DFT results

compound	symmetry	system	theory	remark	result	expt.
L11 PdPt	R-3m	-	vdW-DF-C09	-	electronic DOS in a window of about ±0.2 eV centered on the Fermi energy 1.763 states/eV per atom; average Fermi velocity 3.563 10⁵ m/s	-
Hf2GeSiO8	I-4m2	-	LAK	doubtful: it includes the strain energy of another functional's geometry	ΔH_f -3.21 eV per atom	-
IrRu	P3m1	-	r2SCAN+rVV10	-	computed VBM–CBM gap 0.00 eV	-
H2TiZr	Pm	ε_biax = +0.75% in the (001) plane	PBE	-	computed VBM–CBM gap 0.00 eV	-
C2NbSi	P3m1	-	PBEsol	-	ΔH_f 0.03 eV per atom	-
AlIn2N3	P-3m1	uniaxial strain ∥ [11-20]: -1.2%	HSE06@PBE	-	computed lowest direct bandgap 1.871 eV	-
I6NaPtRb	F-43m	-	PBEsol	doubtful: the gap is so narrow that the bands may be crossed or inverted	computed VBM–CBM gap 0.14 eV	-
Bi3SbTe6	R3m	-1% biaxial strain in the (0001) plane	MACE-MPA-0+D3(BJ) (machine-learned potential)	-	elastic strain energy 1.182 meV atom⁻¹; mean in-plane stress (negative in compression) -0.578 GPa	-
Cd2HgS2Se	P3m1	-	PBE	without LO-TO splitting	maximum zone-center phonon frequency (no LO-TO splitting) 267 1/cm	-
Ni3Ru	R-3m	-	PBE	-	single-crystal elastic constant C12 156.0 GPa; single-crystal elastic constant C13 122.4 GPa; single-crystal elastic constant C33 383.4 GPa; single-crystal elastic constant C44 94.20 GPa; maximum site-projected spin moment 0.563 μB; Poisson's ratio (Voigt–Reuss–Hill average) 0.293	-
InLaLi2	Fm-3m	-	PET-OMat-S (machine-learned potential)	-	V/N 22.6 Å³ per atom	-
Cl2MoP2Re	P-6m2	pressurized to 2 GPa	PBE+D3(BJ)	-	lattice parameter a 2.968 Å; lattice parameter c 12.58 Å; ρ 7.181 g/cm³; mean nearest-neighbour (NN) spacing 2.492 Å; minimum first-shell distance around P 2.455 Å; longest P–neighbour distance in the first coordination sphere 2.455 Å	-
CuNi2Zn	Fm-3m	-	PET-OMat-S (machine-learned potential)	-	Hill-averaged shear modulus G_H 49.19 GPa; VRH-averaged elastic modulus E 133.9 GPa; single-crystal elastic constant C11 174.6 GPa; single-crystal elastic constant C12 154.4 GPa; single-crystal elastic constant C44 119.9 GPa; Poisson's ratio (Voigt–Reuss–Hill average) 0.361	-
O2SeSrTi	Pmm2	-	PBEsol+U	-	computed lowest direct bandgap 1.617 eV	-
As7Ga3In4	R3m	-	r2SCAN+D3(BJ)	-	computed VBM–CBM gap 0.00 eV	-
InN2Sc	P-3m1	-	LDA	-	computed VBM–CBM gap 0.57 eV	-
ZnO	-	sheet	RPBE	-	CBM depth below vacuum 2.63 eV	-
CPtSnV	P3m1	pressurized to 12 GPa	RPBE	-	electronic DOS in a window of about ±0.2 eV centered on the Fermi energy 0.598 states/eV per atom	-
Cu2GaInO4	P-3m1	-	MACE-MPA-0 (machine-learned potential)	-	Hill-averaged shear modulus G_H 43.81 GPa; VRH-averaged elastic modulus E 118.1 GPa; single-crystal elastic constant C11 176.9 GPa; single-crystal elastic constant C12 83.61 GPa; single-crystal elastic constant C13 87.25 GPa; single-crystal elastic constant C33 336.9 GPa	-
H7Mg3Re	P63/mmc	-	PBEsol	-	V/N 9.6 Å³ per atom	-
MoS4W	-	isolated sheet, isotropic in-plane strain of +2%	HSE06@PBE	-	computed lowest direct bandgap 2.053 eV	-
LiNbO3	R3c	-	PET-OMat-S (machine-learned potential)	-	V/N 11.1 Å³ per atom	volume = 10.62 Å³/atom (300 K, diffraction)
CuAlO2	P4/mmm	-	r2SCAN+D3(BJ)	-	average Fermi velocity 1.785 10⁵ m/s	-
α-AlNaO2	R-3m	-	PBE+D3(BJ)	-	average electronic part of the relative permittivity 2.991; static refractive index n(0) averaged over directions 1.730; linear birefringence (e-ray index minus o-ray index) -0.062	AlNaO2 (Pna21): refractive index = 1.566 (at 589 nm)
cubic HfO3Sr	-	-	MACE-MPA-0 (machine-learned potential)	-	V/N 14.2 Å³ per atom	-
Cl6Cs2CuGa	P-3m1	-	PBE0	-	computed VBM–CBM gap 3.47 eV	-
CdAl2Se4	Fd-3m	-	SevenNet-l3i5 (machine-learned potential)	-	V/N 23.5 Å³ per atom	CdAl2Se4 (I-4): volume = 25.20 Å³/atom (diffraction)
Al2AsSb	R3m	uniaxial strain ∥ [11-20]: +1%	SevenNet-0 (machine-learned potential)	without LO-TO splitting	maximum zone-center phonon frequency (no LO-TO splitting) 312 1/cm	-
PbSn4Te5	I4/mmm	ε_biax = +3% in the (100) plane	PBEsol	-	elastic strain energy 15.21 meV atom⁻¹; mean in-plane stress (negative in compression) 2.443 GPa	-
fcc Ca	-	pressurized to 8 GPa	PBE	doubtful	electronic DOS in a window of about ±0.2 eV centered on the Fermi energy 0.842 states/eV per atom	-
Li16N8OSb2	R-3	-	PW91	-	hole effective mass (harmonic mean over directions) 0.838 m0	-
H6Na3O7Ta	R3	ε_biax = +1.6% in the (0001) plane	PBE	-	computed lowest direct bandgap 4.576 eV	-